First-principles data

At the rVV10 level, oldhamite (calcium sulfide) shows an E_f of -2.3 eV atom⁻¹. Experimentally, it has a formation enthalpy of -482 kJ/mol (cubic).

At the HSE06, corrected for spin-orbit coupling level, Tl2Hg3Te4 (C2/c) shows a calculated minimum direct energy gap of 1.35 eV. Measurements on it find an optical gap of 0.9 eV (at an unstated temperature).